We ran r²SCAN+rVV10 on the (102) facet of tetragonal BeIn2Te4 (No. 82) and found that its surface formation energy is 0.52 J/m2.
We ran DFT (r2SCAN) on Sr2ZnSn3 (P63/mmc) and found that its E_f is -0.62 eV/atom.
When tetragonal Ba3Sn2 (No. 96) is calculated with DFT (r2SCAN), the mass per unit volume is 5.36 g/cm³, the energy above the convex hull of competing phases is -3 meV atom⁻¹ and the cohesive energy is 3.31 eV/atom.
We ran AFQMC on cohesion (with the RPA's size correction) on double perovskite Ba2CaTeO6 and found that its cohesive energy from auxiliary-field quantum Monte Carlo is 5.13 eV/atom and its ratio of the correlation contribution to the total cohesive energy is 43 %.
We ran r²SCAN+rVV10 on trigonal Ca5Bi2Se2S6 (No. 164) and found that its average volume per atom is 24.6 Å^3/atom.
When YNi2In (Pmma) is calculated with revTPSS, the average volume per atom is 17.2 Å^3/atom.
When rhombohedral MnIr2Al4 (No. 166) is calculated with r²SCAN with spin-orbit coupling in second variation, the orbital contribution μL to the moment of the most magnetic atom in r²SCAN is 0.035 μ_B.
When monoclinic Sr3B2S6 (No. 15) is calculated with r²SCAN+rVV10, the E_f is -1.63 eV/atom.
When orthorhombic CaV2O5 (No. 59) is calculated with r²SCANh, the theoretical band gap is 2.52 eV.
As measured, Sc2Si2O7 (C2/m) has a Young's modulus of 229 GPa (beta (type C), ceramic, 300 K, nanoindentation). When thortveitite (Sc2Si2O7) (C2/m) is calculated with DFT (r2SCAN), the rigidity modulus is 78.3 GPa and the elastic modulus (E) is 204 GPa.
We ran diffusion Monte Carlo on cohesion (with LDA's fixed nodes, against r²SCAN) on cubic AlSb and found that its diffusion Monte Carlo correction to the cohesive energy is 0.01 eV/atom.
When rhombohedral InGeSe (No. 166) (start: r²SCAN) is calculated with GW (G0W0@r²SCAN), the theoretical band gap is 0.88 eV.